According to HSE06, NdAgO2 (space group No. 166) has an a-axis lattice thermal conductivity at room temperature (BTE, HSE06) of 13.45 W/(m·K), a phononic thermal conductivity κph parallel to the crystallographic b axis at room temperature from the BTE at the HSE06 level of 13.45 W/(m·K), a κL along c at room temperature (HSE06, phonon BTE) of 18.42 W/(m·K), a mean free path above which phonons carry half of the heat at room temperature (Boltzmann transport, HSE06) of 117.6 nm, an isotopically pure mean κL at room temperature (HSE06, BTE) of 15.49 W/(m·K) and a fractional four-phonon scattering rate Γ4/Γ_tot of heat-carrying phonons at room temperature from the HSE06 Boltzmann transport equation (BTE) of 15.3 %.

At the Boltzmann equation in the hybrid HSE06 level, Zn2Ga2O5 (space group No. 160) (temperature: 300) shows a direction-averaged lattice thermal conductivity κ_lat at room temperature from the HSE06 phonon BTE of 9.51 W/(m·K), a lattice thermal conductivity along the least conductive direction at room temperature (BTE, HSE06) of 8.54 W/(m·K), a max/min LTC anisotropy at room temperature (DFT-HSE06 + BTE) of 1.17, an average fractional linewidth Γ/ω at room temperature from the HSE06 phonon BTE of 3.42 % and a wave-like tunneling fraction of κL at room temperature from the Boltzmann transport equation with HSE06 of 4.73 %.

According to HSE06, CsTaN2 (space group No. 122) has a calculated minimum direct band gap of 3.26 eV, a calculated band gap including spin-orbit coupling of 3.14 eV, a calculated density of 6.66 g/cc and an energy relative to the most stable decomposition products of -182 meV per atom. In the lab, CsTaN2 (Fd-3m) shows a band gap of 2.2 eV (powder, diffuse reflectance).

According to r2SCANh, cubic SrTiO3 (space group Pm-3m) has a volume per atom of 11.8 Å³ per atom. As measured, it has a volume of 11.91 Å³/atom (diffraction).

At the r2SCAN level, the (10-14) face of magnesite (magnesium carbonate) shows an ionization energy of 7.10 eV.

According to r2SCAN, a Th2Ge(211) slab (space group No. 140) has a surface formation energy of 1.33 J/m^2.

At the r2SCAN+U with the gap of HSE06, with independent particles level, Sr2GaSbO6 (space group No. 87) shows a film extinction coefficient at 193 nm of 0.25 and a n (film, λ = 193 nm) of 2.13.

According to r2SCAN+rVV10, GeSi3Te4 (space group No. 160) has a magnetization M of 0.00 μB per atom.

According to r2SCAN, Y3InN2 (space group No. 194) has a relative spread of the superconducting gap over the Fermi surface (r2SCAN, with any SOC correction) of 239 %, a London penetration depth λL in the clean limit of 63.6 nm, an intrinsic coherence length ξ0 (r²SCAN, SOC-corrected where applicable) of 387 nm, an electron–phonon coupling constant times mean square phonon energy (r2SCAN, including any spin–orbit correction) of 249 meV² and a r2SCAN logarithmically averaged phonon energy ħω_log, with the spin-orbit coupling correction if any of 10.1 meV.

According to r2SCAN, BiScO3 (space group C2/c) has a lattice thermal conductivity along the most conductive direction at room temperature (BTE, r2SCAN) of 3.00 W/(m·K).

At the r2SCAN+rVV10 level, Ge4SbTe5 (GST415) (space group No. 71) shows an enthalpy of formation of 0.01 eV per atom.

According to r2SCAN+rVV10, CdZnTeS (space group R3m) has a volume per atom of 26.5 Å³ per atom.